DFT results

C₃₈H₄₀Cl₆N₆O₂S₂ (space group P1̄) by HSE06+D3(BJ) → theoretical band gap 1.0 eV
GaAl₃N₂P₂ (space group P3m1) by PBEsol → theoretical band gap 0.0 eV
Ti₄Ir₂Si₃Ge (space group Immm) by PBEsol → theoretical band gap 0.0 eV
TiCdMg₂ (space group P4/mmm) by HSE12+SOC → theoretical band gap 0.0 eV
orthorhombic ZnGeN₂ by HSE06@PBE → theoretical band gap 3.3 eV [experiment: band gap = 3.4 eV (direct)]
Ti₄Rh₄Sb₃As (space group P4̄3m) by HSE06 → theoretical band gap 1.5 eV
Cd₅HgS₃Te₃ (space group Cm), (001)-plane biaxial strain: -0.8% by M06-SX → theoretical band gap 1.1 eV
InGa₃Sb₂As₂ (space group P3m1), +2.4% strain applied along the [11̄00] axis by SG4 → theoretical band gap 0.0 eV
L12 TaRh₃ (space group Pm3̄m) by HSE06 → theoretical band gap 0.0 eV
CO₂ phase III by HSE06+D3 → theoretical band gap 8.3 eV
CrOF₂ (space group C2/c) by PBEsol+DMFT → theoretical band gap 0.0 eV
FePd₈Cu₂ (space group C2/m), (001)-plane biaxial strain: +1% by HSE06 → theoretical band gap 0.0 eV
Zr₅Co (space group Cmmm) by HSE12 → theoretical band gap 0.0 eV
Ni₂Cu₃ (space group Immm), (100)-plane biaxial strain: -1% by HSE06 → theoretical band gap 0.0 eV
Ba₂Mg₂Sb₃ (space group C2/m) by HSE06 → theoretical band gap 0.8 eV
NbPt₂Ni (space group I4/mmm), cell parameters taken from HfPt₂Ni by PBEsol+SOC → theoretical band gap 0.0 eV
AgBC4N4 (space group P-43m) by HSE06 → theoretical band gap 6.1 eV
Cu₂TiTe₃ (space group P2₁/m) by rev-vdW-DF2 → theoretical band gap 0.0 eV
Sn₃O₄ (space group P2₁/c), under uniaxial strain of +1.5% in the [001] direction, other dimensions fixed by r²SCAN+rVV10 → theoretical band gap 2.1 eV [experiment: Sn3O4 (P21/c): band gap = 2.46 eV (powder, nanostructure, UV-vis diffuse reflectance)]
K₂LiSb (space group Cmcm) by optB86b-vdW → theoretical band gap 0.9 eV
orthorhombic BaSi₂ by PBEsol → theoretical band gap 0.6 eV [experiment: band gap = 1.3 eV (orthorhombic BaSi2 type, 300 K, indirect)]
La₂Rh₄PdAs₃ (space group P4̄m2) by HSE06 → theoretical band gap 0.0 eV
TiRh₂Al₅ (space group Cm), cell parameters taken from TiNi₂Al₅ by r²SCAN+rVV10 → theoretical band gap 0.0 eV
higher manganese silicide Mn₄Si₇, +0.8% strain applied along the [001] axis by HSE06 → theoretical band gap 1.5 eV [experiment: unstrained Mn4Si7 (P-4c2): band gap = 0.6 eV (from intrinsic conduction above 500 C, compositions MnSi1.73 to MnSi1.75)]